Simulation summary

| crystal | space group | method | result | lab value |
|---|---|---|---|---|
| KCdP | P4/nmm | r2SCAN+rVV10 | net magnetic moment 0.00 μB/atom | - |
| monoclinic Mn3C4Sb | No. 12 | r2SCAN+rVV10 | volume 14.8 Å³/atom | - |
| tetragonal CsCuMoSe4 | No. 82 | HSEsol | volume 28.4 Å³/atom | - |
| rhombohedral Ti2Nb2S5 | No. 160 | r2SCAN+D4 | net magnetic moment 0.00 μB/atom | - |
| Na2ZnH4 | P-421c | r²SCAN | theoretical band gap 4.33 eV | - |
| rhombohedral KBePO4 | No. 146 | r²SCAN | formation energy -2.68 eV/atom | - |
| LiAg2Al | Fm-3m | GGA-PBE | density 6.50 g/cm³; energy above competing phases -89 meV/atom; cohesive energy 2.78 eV/atom; states at Fermi level 0.28 per eV per atom | - |
| tetragonal BaLuCuFeO5 | No. 99 | r2SCAN+U | density 7.43 g/cm³; energy above competing phases -8 meV/atom | - |
| tetragonal CsMg2Zn2P3 | No. 123 | HSE | theoretical band gap 0.36 eV | - |
| K2NiXeO6 | Fm-3m | r2SCAN+U | theoretical band gap 0.57 eV | - |
| monoclinic V2BrCl7 | No. 6 | r2SCAN+U+rVV10 | volume 23.8 Å³/atom | - |
| orthorhombic MgMnSe2 | No. 51 | r²SCAN | volume 20.2 Å³/atom | - |
| hexagonal Zr6RuSn2 | No. 174 | r²SCAN | density 7.41 g/cm³; energy above competing phases 101 meV/atom; cohesive energy 5.65 eV/atom; states at Fermi level 0.65 per eV per atom | - |
| tetragonal UPuO4 | No. 123 | r²SCAN | largest atomic moment 4.06 μB; magnetisation 0.88 T; size of the spin polarisation at Fermi level 100 %; lead of parallel spins over the best other order 20 meV per magnetic atom | - |
| HgGa2O4 | Fd-3m | r2SCAN+rVV10 | net magnetic moment 0.00 μB/atom | - |
| tetragonal SrY2BeO5 | No. 140 | GGA-PBE | density 5.46 g/cm³; energy above competing phases 30 meV/atom; cohesive energy 6.43 eV/atom | - |
| orthorhombic Co8S7 | No. 38 | r²SCAN | formation energy -0.26 eV/atom | - |
| trigonal Rb4Li2Pr4Bi5 | No. 164 | r²SCAN | density 4.91 g/cm³; energy above competing phases 5 meV/atom; states at Fermi level 0.24 per eV per atom | - |
| monoclinic Ca2CrSbO6 | No. 11 | r2SCAN+U | net magnetic moment 0.00 μB/atom | Ca2CrSbO6 (P21/c): saturation moment per atom = 0.235 μB (polycrystal, 2 K, magnetization) |
| orthorhombic PaO2F | No. 62 | r²SCAN | bulk modulus 166 GPa | - |
| orthorhombic BaCaY2Te5 | No. 63 | r2SCAN+rVV10 | net magnetic moment 0.00 μB/atom | - |
| trigonal Tc2Al3 | No. 164 | r²SCAN | density 5.58 g/cm³; cohesive energy 4.84 eV/atom; states at Fermi level 0.787 per eV per atom | density = 6.022 g/cm³ (X-ray) |
| rhombohedral TlYCdTe3 | No. 160 | HSE | theoretical least direct gap 1.87 eV | - |
| potassium sodalite (K4Al3Si3O12Cl) | - | r²SCAN | net magnetic moment 0.00 μB/atom | - |